Calculated properties

r²SCAN predicts that InGa6As5Bi2 (space group Imm2) (+0.75% biaxial strain in the (001) plane) has a mean atomic volume of 26.2 Å³/atom.

EAM (force field) gives Fe8PtNi (space group P3m1) a mean atomic volume of 12.0 Å³/atom.

MACE-MPA-0 (machine-learned potential) predicts that strontium digallide (SrGa₂) (space group P6/mmm, #191) (uniaxial strain ε = +4.5% along [11̄00]) has a mean atomic volume of 26.8 Å³/atom.

SevenNet-0 (machine-learned potential) gives IrCo₈ (space group I4/mmm, #139) a mean atomic volume of 11.2 Å³/atom.

GGA-PBEsol gives FrCrSe₂ (space group R3̄m, #166) a mean atomic volume of 25.9 Å³/atom.

SevenNet-l3i5 (machine-learned potential) gives AuZn₅Ga₄ (space group R3̄m, #166) a mean atomic volume of 17.2 Å³/atom.

PET-OMAD-S (machine-learned potential) gives Li₃LaAg₄ (space group R3̄m, #166) a mean atomic volume of 19.1 Å³/atom.

GGA-PBEsol gives Lu₂Ge₂Te₇ (space group C2/m, #12) a mean atomic volume of 34.4 Å³/atom.

In experiments on YCo2B2 (I4/mmm), the volume is 11.84 Å³/atom (diffraction). MACE-MPA-0 (machine-learned potential) predicts that YCo2B2 (space group Fddd) has a mean atomic volume of 12.1 Å³/atom.

LDA predicts that HgGaAlSe₃Te (space group P1, #1) has a mean atomic volume of 26.2 Å³/atom.

When unstrained La2Ni3 (Cmce) is measured, the volume is 19.68 Å³/atom (diffraction). LDA predicts that La2Ni3 (space group Cmce) (+1% uniaxial strain along [001]) has a mean atomic volume of 17.9 Å³/atom.

GGA-PBEsol gives InGa₂Al₂P₅ (space group C222₁, #20) (remark: doubtful: it relaxed to a cell whose proportions differ from the given one's by over 8%) a mean atomic volume of 21.2 Å³/atom.